First-principles data

r²SCAN+rVV10 run on B2 ThTe finished: volume per atom = 28.4 Å³ per atom [measured: volume 28.27 Å³/atom (diffraction)]
r²SCAN+rVV10 run on CsRbPb2Br6 [I-42m] finished: volume per atom = 38.8 Å³ per atom
r2SCAN run on monoclinic MoLiRbO₄ [Pc, monoclinic] finished: volume per atom = 18.9 Å³ per atom
r2SCAN run on schafarzikite-type ZnSb₂O₄ finished: volume per atom = 15.6 Å³ per atom [measured: volume 15.28 Å³/atom (diffraction)]
r²SCAN+rVV10 run on L10 ZnPd finished: volume per atom = 13.7 Å³ per atom [measured: volume 14.06 Å³/atom (diffraction)]
PBEsol run on orthorhombic PtKSi [Pnma, orthorhombic] finished: volume per atom = 27.8 Å³ per atom
r2SCAN run on trigonal Pd₂AgS₃ [P3̄m1, trigonal] finished: volume per atom = 18.4 Å³ per atom
r2SCAN run on Hf2S3 [R3m] finished: volume per atom = 20.7 Å³ per atom
r²SCAN+rVV10 run on monoclinic TiO₅Se [P2₁/c, monoclinic] finished: volume per atom = 12.8 Å³ per atom
rev-vdW-DF2 run on monoclinic ThSe₃ [P2₁/m, monoclinic] finished: volume per atom = 28.9 Å³ per atom
r2SCAN run on orthorhombic TcMgB₄ [Pmmm, orthorhombic] finished: volume per atom = 8.7 Å³ per atom
r²SCAN+rVV10 run on rhombohedral WVLiO₆ [R3, rhombohedral] finished: volume per atom = 10.7 Å³ per atom
r2SCAN run on monoclinic BeMgS₄ [P2₁, monoclinic] finished: volume per atom = 17.1 Å³ per atom
r²SCAN+rVV10 run on monoclinic TlSbS₂ [P2₁/c, monoclinic] finished: volume per atom = 26.1 Å³ per atom [measured: TlSbS2 (P-1): volume 26.66 Å³/atom (diffraction)]
r2SCAN run on rhombohedral ZnCu₃Mg₂ [R3̄m, rhombohedral] finished: volume per atom = 14.4 Å³ per atom
r2SCAN run on BaGeSi [P3m1] finished: volume per atom = 26.8 Å³ per atom